DFT results

According to r2SCAN meta-GGA, rock salt LiCl has a volume of 16.7 Å³ per atom. Measurements on it find a volume of 17.00 Å³/atom (diffraction).